scheelite-type CaMoO4 (space group I41/a) by BLYP -> bulk modulus K 69 GPa; vs measured: bulk modulus = 82 GPa (high-pressure X-ray diffraction)
CeRu4Sb12 (space group No. 204) by r²SCAN -> bulk modulus K 103 GPa; vs measured: bulk modulus = 96.6 GPa (filled skutterudite, single crystal, 4.2 K, ultrasonic phase comparison)
cubic Na2S by GGA-PBEsol -> bulk modulus K 29 GPa; vs measured: bulk modulus = 49.4 GPa (antifluorite)
zinc blende InP by r²SCAN+rVV10, Reuss's bound at 300 K -> bulk modulus K 69 GPa; vs measured: bulk modulus = 71 GPa (from measured elastic constants)
PdCrO2 (space group No. 166) by BLYP, Reuss's bound, as under hydrostatic pressure -> bulk modulus K 145 GPa
CaGeO3 perovskite (space group No. 62) by BLYP -> bulk modulus K 150 GPa; vs measured: bulk modulus = 198 GPa (orthorhombic GdFeO3-type perovskite, ceramic, ultrasonic measurement)
diamond-cubic Ge (space group No. 227) by vdW-DF-cx -> bulk modulus K 67 GPa; vs measured: bulk modulus = 77.2 GPa (isothermal)
cubic CsPbCl3 (space group No. 221) by SCAN -> bulk modulus K 25 GPa; vs measured: bulk modulus = 20.5 GPa (cubic perovskite, single crystal, 323 K, adiabatic, Hill average from single-crystal elastic constants, ultrasonic pulse)
half-Heusler TiCoSb (space group No. 216) by BLYP -> bulk modulus K 124 GPa
rock salt SrTe by rVV10 -> bulk modulus K 34 GPa; vs measured: bulk modulus = 39.5 GPa (powder)
YbP (space group No. 225) by BEEF-vdW -> bulk modulus K 61 GPa; vs measured: bulk modulus = 104 GPa (295 K, synchrotron powder X-ray diffraction under pressure)
Ti2GeC MAX phase (space group No. 194) by BEEF-vdW -> bulk modulus K 154 GPa; vs measured: bulk modulus = 211 GPa (MAX phase)
clinopyroxene CaFeSi2O6 by rev-vdW-DF2 -> bulk modulus K 121 GPa; vs measured: bulk modulus = 120.4 GPa (Brillouin scattering)
α-Zr (space group No. 194) by PBE0 -> bulk modulus K 100 GPa; vs measured: bulk modulus = 94.5 GPa (adiabatic, ultrasonics)
rhombohedral Bi2Se3 by OFR2, Reuss's bound, as under hydrostatic pressure -> bulk modulus K 26 GPa; vs measured: bulk modulus = 53 GPa (rhombohedral tetradymite, 300 K, high-pressure powder XRD)
Nb2SnC MAX phase (space group No. 194) by rVV10 -> bulk modulus K 155 GPa; vs measured: bulk modulus = 180 GPa (211 MAX phase, hexagonal, powder, 300 K, high-pressure synchrotron XRD in DAC)
W5B21 (space group No. 176) by r²SCAN0 -> bulk modulus K 310 GPa
Hf2SnC MAX phase (space group P63/mmc) by revPBE+D3 -> bulk modulus K 152 GPa; vs measured: bulk modulus = 169 GPa (MAX phase)
B2 RuAl (space group No. 221) by B3LYP -> bulk modulus K 206 GPa; vs measured: bulk modulus = 208 GPa (polycrystal, experimental column of Table 8)
rock-salt MgS (space group Fm-3m) by r²SCAN0 -> bulk modulus K 82 GPa; vs measured: bulk modulus = 78.9 GPa (powder, high-pressure equation of state)
crocoite (PbCrO4) by AM05, Reuss's bound, as under hydrostatic pressure -> bulk modulus K 30 GPa; vs measured: bulk modulus = 57 GPa (powder, 295 K, X-ray diffraction in a diamond cell)
cubic perovskite KMgF3 by rVV10 -> bulk modulus K 74 GPa; vs measured: bulk modulus = 75.6 GPa (298 K, ultrasonic pulse superposition)
half-Heusler NbFeSb by r²SCAN0 -> bulk modulus K 79 GPa
MnP-type NiSi by optB88-vdW -> bulk modulus K 159 GPa; vs measured: bulk modulus = 165 GPa (powder, 300 K, synchrotron X-ray diffraction in a diamond anvil cell)
pyrite CoS2 by rev-vdW-DF2 -> bulk modulus K 117 GPa; vs measured: bulk modulus = 118.3 GPa (cattierite, single crystal, linear P-V fit to 3.6 GPa, static compression)
otavite (CdCO3) (space group R-3c) by revPBE, Reuss's bound, as under hydrostatic pressure -> bulk modulus K 75 GPa; vs measured: bulk modulus = 98 GPa (powder, 295 K, X-ray P-V data to 7.3 GPa)
CoPdO2 delafossite by vdW-DF-cx, Reuss's bound, as under hydrostatic pressure -> bulk modulus K 219 GPa; vs measured: bulk modulus = 224 GPa (3-layer polytype, powder, high-pressure XRD to 10 GPa)
γ-Ni2SiO4 by revPBE -> bulk modulus K 185 GPa; vs measured: bulk modulus = 214 GPa (spinel, powder, static compression XRD)
MgAl2O4 spinel (space group No. 227), at the r2SCAN geometry by AFQMC, under hydrostatic pressure (remark: in a supercell of 14 atoms, carried to the infinite crystal by the RPA) -> bulk modulus K 207 GPa; vs measured: bulk modulus = 203.1 GPa (spinel, adiabatic)
AlB2-type ScB2 (space group No. 191) by SCAN -> bulk modulus K 199 GPa; vs measured: bulk modulus = 196 GPa (powder, high-pressure X-ray diffraction)
CrOCl (space group No. 59) by LAK -> bulk modulus K 62 GPa; vs measured: bulk modulus = 29 GPa (orthorhombic FeOCl-type layered ambient phase, single crystal, single-crystal x-ray diffraction in diamond anvil cell)
hausmannite (Mn3O4) by RPBE, under hydrostatic pressure -> bulk modulus K 90 GPa; vs measured: bulk modulus = 137 GPa (hausmannite, powder, isothermal, pressure derivative assumed 4, static compression)